Simulation summary

Formula, Space group, measured, Theory, Result
AgBr, F-43m, AgBr (Fm-3m): band gap = 2.71 eV, hybrid DFT (HSE06), calculated band gap 2.42 eV
Sr2Fe3O6Te, I4/mmm, -, hybrid DFT (HSE06), formation energy -2.04 eV per atom
Zn3FeO4, "P1, no. 1", -, r2SCAN+U, volume 11.9 Å³ per atom
ScNi4Be8, I4/mmm, -, "a learned potential, on a structure that the potential relaxed and DFT didn't", "volume by a learned potential, on a structure that it relaxed and DFT didn't 9.57 Å³ per atom; formation energy by a learned potential, on a structure that it relaxed and DFT didn't -0.327 eV per atom; energy above rivals by a learned potential, on a structure that it relaxed and DFT didn't 46 meV per atom"